Simulation summary

According to HSE06@PBE, ordered Ge1.5Si1.5N4 in Pm has a calculated Eg of 4.57 eV.
At the HSE06@PBE level, AlGa2P3 in I-4m2 shows a calculated Eg of 2.26 eV.
According to PBE0@PBE, SnZnO2 in P4mm has a calculated Eg of 2.93 eV.
At the PBE level, Pb3CdSe4 in C2/m shows a calculated Eg of 0.73 eV.
According to HSE03, a two-dimensional structure of ZrSnS2Se2 (+2% uniaxial strain along a shortest lattice vector) has a calculated Eg of 0.35 eV.
At the SCAN level, HfZrTi2S8 in Pm shows a calculated Eg of 0.91 eV.
At the HSE06@PBE level, Sn2BiNbO6 in Pmm2 (on the lattice of Pb2BiNbO6) shows a calculated Eg of 2.63 eV.
At the SCAN level, ordered In0.25Al0.75P0.25As0.75 in Pm (-2.4% uniaxial strain along [001], other dimensions held) shows a calculated Eg of 1.43 eV.
At the LDA level, a two-dimensional structure of HfSnSe2Te2 (on the lattice of HfTiSe2Te2) shows a calculated Eg of 0.00 eV.
According to PBE, In2GaAl3N6 in Cm (-3.6% biaxial strain in the (001) plane) has a calculated Eg of 1.44 eV.
According to HSE06@PBE, LaLuAl2O6 in P4/mmm (at 3 GPa) has a calculated Eg of 4.92 eV.
According to LDA, SnCdO2 in P4mm has a calculated Eg of 0.32 eV.
According to r2SCAN, In3Ag5O4 in C2/m (at 6 GPa) has a calculated Eg of 0.00 eV.
At the HSE06@PBE level, Ga2AlAs3 in Cm (-1.5% uniaxial strain along [100], other dimensions held) shows a calculated Eg of 1.21 eV.
According to r2SCAN, Zn2SeTe in P3m1 (-3.6% uniaxial strain along [0001], other dimensions held) has a calculated Eg of 1.17 eV. Measurements on unstrained ZnSe0.5Te0.5 (alloy, F-43m) find a band gap of 2.12 eV.
At the GLLB-SC level, PbCd2ZnSe4 in P3m1 shows a calculated Eg of 2.00 eV.
According to PBE, a two-dimensional structure of As has a calculated Eg of 0.81 eV.
At the r²SCAN+D3(BJ) level, InGa2As3 in Imm2 (+4.5% uniaxial strain along [001], other dimensions held) shows a calculated Eg of 0.00 eV.
At the r²SCAN+D3(BJ) level, SiSe2 in Ibam (-3.6% uniaxial strain along [001], other dimensions held) shows a calculated Eg of 1.99 eV. Experimentally, unstrained SiSe2 (phase not stated) has a band gap of 2.4 eV.
According to HSE06@PBE, Zr3SnO8 in I-42m has a calculated Eg of 5.30 eV.
At the r²SCAN+rVV10 level, RhTe2 in P-3m1 (on the lattice of CoTe2) shows a calculated Eg of 0.00 eV. In experiments on unstrained RhTe2 (Pa-3), the band gap is 0 eV (a metal, no gap).
At the PBE level, LaPdRuSn2 in I-4m2 (+1.6% uniaxial strain along [001], other dimensions held) shows a calculated Eg of 0.00 eV.
At the HSE06 level, CoAl2O4 in Fd-3m shows a calculated Eg of 5.07 eV. In experiments on CoAl2O4 (Fd-3m), the band gap is 3.9 eV (powder, nanostructure, diffuse reflectance).
According to HSE03, ordered Ca0.5Sr0.5GeO3 in P4/mmm has a calculated Eg of 1.60 eV.